{"formula": "CsAs4N3O6", "sg": "P6/mmm, no. 191", "case": "strained +1.8% in shear between [1-100] and [11-20]", "xc": "CAM-B3LYP", "computed Eg^dir [eV]": 7.511}
{"formula": "CaSn4Se5", "sg": "R-3m", "xc": "hybrid DFT (HSE06)", "computed Eg^dir [eV]": 0.248}
{"formula": "La2SiBr2", "sg": "P-3m1, no. 164", "xc": "MVS", "computed Eg^dir [eV]": 0.660}
{"formula": "GaNbF8", "sg": "Cmmm", "xc": "hybrid DFT (HSE06)", "computed Eg^dir [eV]": 5.467}
{"formula": "stannite-type CuMn2InSe4", "sg": "I-42m", "case": "+1% uniaxial strain along [110]", "xc": "LC-ωPBE", "computed Eg^dir [eV]": 6.426, "max. atomic spin moment ms [μ_B]": 4.536}
{"formula": "rubidium lithium zirconium fluoride RbLiZrF6", "sg": "P312, no. 149", "xc": "WC", "computed Eg^dir [eV]": 7.168}
{"formula": "La6SiC2I6", "sg": "C2/m, no. 12", "xc": "vdW-DF-C09", "computed Eg^dir [eV]": 0.329}
{"formula": "GeF4", "sg": "C2/c", "xc": "r2SCAN+D3(BJ)", "computed Eg^dir [eV]": 6.616}
{"formula": "potassium scandium indium bromide KScIn2Br6", "sg": "R3, no. 146", "case": "P = 1.5 GPa", "xc": "evGW@r2SCAN", "computed Eg^dir [eV]": 5.479}
{"formula": "C4H5NO3", "sg": "P212121, no. 19", "xc": "GW (G0W0@r2SCAN)", "computed Eg^dir [eV]": 7.556}
{"formula": "NbHfPbNaO6", "sg": "F-43m, no. 216", "xc": "GW (G0W0@PBE)", "computed Eg^dir [eV]": 3.576}
{"formula": "CdTiO3", "sg": "I4/mcm", "xc": "hybrid DFT (HSE06)", "computed Eg^dir [eV]": 3.276, "experiment": "CdTiO3 (Pnma): band gap 2.8 eV (powder, diffuse reflectance)"}
{"formula": "Zr2N2BrI", "sg": "Pmm2", "xc": "HSE06+D3(BJ)", "computed Eg^dir [eV]": 2.357}
{"formula": "ScLaO2Se", "sg": "Cmcm, no. 63", "case": "uniaxial ε_[100] = +3.6%, ε⊥ = 0", "xc": "HSEsol", "computed Eg^dir [eV]": 2.950}
{"formula": "ScBr2I", "sg": "C2/m, no. 12", "case": "(001)-plane biaxial strain: +1.2%", "xc": "rev-vdW-DF2", "computed Eg^dir [eV]": 2.548}
{"formula": "ordered GeSb2Se0.5Te3.5", "sg": "Pm, no. 6", "case": "strained +3.38% in shear between [010] and [001]", "xc": "hybrid DFT (HSE06)", "computed Eg^dir [eV]": 0.389}
{"formula": "tantalum nitride Ta3N5", "sg": "Cmcm, no. 63", "case": "ε_[100] = -3%, uniaxial", "xc": "HSE06@PBE", "computed Eg^dir [eV]": 2.723}
{"formula": "PbAl2ZrO6", "sg": "P4/mmm", "xc": "mBJ", "computed Eg^dir [eV]": 3.306}
{"formula": "ZnGe2O5", "sg": "C2/c, no. 15", "xc": "DFT (PBEsol)", "computed Eg^dir [eV]": 1.824}
{"formula": "Ba2CaMgCd2P2As2", "sg": "Cm", "xc": "hybrid DFT (HSE06)", "computed Eg^dir [eV]": 1.442}
{"formula": "cadmium lead selenide CdPb4Se5", "sg": "I4/mmm, no. 139", "xc": "DFT (r2SCAN)", "computed Eg^dir [eV]": 0.934}
{"formula": "Tl3AsTe3", "sg": "R3m, no. 160", "xc": "hybrid DFT (HSE06)", "computed Eg^dir [eV]": 0.161}
{"formula": "AgLaSeSO8", "sg": "P3m1, no. 156", "xc": "DFT (r2SCAN)", "computed Eg^dir [eV]": 3.147}
{"formula": "NbSeSH", "sg": "R3m, no. 160", "case": "ε_[11-20] = -1.5%, uniaxial", "xc": "TM", "computed Eg^dir [eV]": 2.154}